When SnHfGe2 (R3m) is calculated with DFT (PBEsol), the formation enthalpy is -0.07 eV/atom.
When CsLiTa2O6 (Fm-3m) is calculated with MACE-MPA-0+D3(BJ) (machine-learned potential), the volume per atom is 13.2 Å³ per atom.
When fluorite-type AuGa2 is calculated with rSCAN, the density of states N(E) averaged over approximately E_F ± 0.2 eV is 0.295 states/eV per atom.
We ran DFT (LDA) on Ge7Si3 (R3m) and found that its volume per atom is 21.1 Å³ per atom.
When LaCrGe3 (P63/mmc) ((0001)-layered antiferromagnetic order) is calculated with DFT (LDA), the density of states N(E) averaged over approximately E_F ± 0.4 eV is 0.599 states/eV per atom and the largest atomic spin magnetic moment is 1.361 μ_B. Experiment gives LaCrGe3 (hexagonal perovskite, P63/mmc) an ordered moment of 1.4 μB (for Cr, 5 K, neutron powder diffraction).
When cubic AgTaO3 (-2% equibiaxial strain in (001)) is calculated with DFT (PBEsol), the strain-induced change in total energy is 17.50 meV atom⁻¹ and the average in-plane normal stress (+ tensile, − compressive) is -11.48 GPa.
We ran MACE-MPA-0 (machine-learned potential) on CdO (Fm-3m) and found that its VRH shear modulus G is 42.14 GPa, its isotropic Young's modulus in the Voigt–Reuss–Hill (VRH) scheme is 113.5 GPa, its single-crystal elastic constant C11 is 179.0 GPa, its single-crystal elastic constant C12 is 94.88 GPa and its single-crystal elastic constant C44 is 42.18 GPa.
We ran DFT (PBE) on Ruddlesden-Popper Sr2ZrO4 (I4/mmm) and found that its calculated E_g^dir is 3.357 eV.
We ran DFT (LDA) on β-Si3N4 (-1.5% strain along the [0001] axis, no transverse cell relaxation) and found that its m_h* (harmonic average over directions) is 0.992 m_0.
When Si6C5Ge (Cm) is calculated with DFT (PBE), the unit cell dimension a is 14.24 Å, the length of lattice vector b is 3.174 Å, the cell length c is 6.539 Å, the ρ_calc is 3.478 g/cm^3, the average nearest-neighbour interatomic distance is 1.944 Å and the conventional unit cell angle β is 103.3 °.
We ran DFT (PBE) on MoSiC2 (P63mc) and found that its volume per atom is 11.7 Å³ per atom.
We ran DFT (PBEsol) on NbWMo2Se8 (P3m1) (at a pressure of 2 GPa) and found that its density of states N(E) averaged over approximately E_F ± 0.4 eV is 0.218 states/eV per atom.
We ran revPBE on Y2ScBN4 (Cm) and found that its effective mass of electrons is 0.48 m_0.
When Fe4Co3Pt (P4/mmm) (-1% biaxial strain in the (100) plane) is calculated with PET-OMat-S (machine-learned potential), the volume per atom is 12.2 Å³ per atom.
We ran DFT (LDA) on HfNbTi2Si4 (Pmmm) (at a pressure of 6 GPa) and found that its density of states N(E) averaged over approximately E_F ± 0.2 eV is 0.543 states/eV per atom.
When Ni4TiSiO8 (F-43m) is calculated with hybrid DFT (HSE06), the largest atomic spin magnetic moment is 1.691 μ_B.
We ran DFT (PBE) on an atomically thin sheet of Sb2Se2Te (under an in-plane biaxial strain of +4.5%) (remark: without LO-TO splitting) and found that its ω_max(Γ) is 170 cm⁻¹.
We ran PET-OMAD-S (machine-learned potential) on SrSi2-type BaSi2 and found that its VRH shear modulus G is 33.34 GPa, its isotropic Young's modulus in the Voigt–Reuss–Hill (VRH) scheme is 82.17 GPa, its single-crystal elastic constant C11 is 86.81 GPa, its single-crystal elastic constant C12 is 33.35 GPa, its single-crystal elastic constant C44 is 38.64 GPa and its ν_VRH is 0.232.
We ran vdW-DF-cx on MoCo2B4 (Immm) (-1.5% equibiaxial strain in (010)) and found that its density of states N(E) averaged over approximately E_F ± 0.2 eV is 0.263 states/eV per atom, its strain-induced change in total energy is 7.492 meV atom⁻¹ and its average in-plane normal stress (+ tensile, − compressive) is -10.18 GPa.
When CrMoB8 (C2/m) is calculated with PET-OMat-S (machine-learned potential), the VRH shear modulus G is 229.4 GPa, the isotropic Young's modulus in the Voigt–Reuss–Hill (VRH) scheme is 530.0 GPa, the ν_VRH is 0.155, the longitudinal sound speed in the polycrystalline material is 10.76 km/s, the polycrystalline transverse sound velocity is 6.876 km/s and the Debye temperature from elastic constants is 1124 K.
When In2Al2NAs3 (R3m) is calculated with PET-OMat-S (machine-learned potential), the formation enthalpy is -0.17 eV/atom.
When Ti2CS2 (I4/mmm) is calculated with PBE+D3(BJ), the formation enthalpy is -0.78 eV/atom.
When cubic TiO2 (Fm-3m) is calculated with DFT (r2SCAN), the calculated E_g is 1.54 eV. Experimentally, TiO2 (phase not stated) has a band gap of 3.0 eV (298 K).
We ran DFT (LDA) on In3AsSb2 (I-4m2) and found that its bulk elastic modulus is 50 GPa.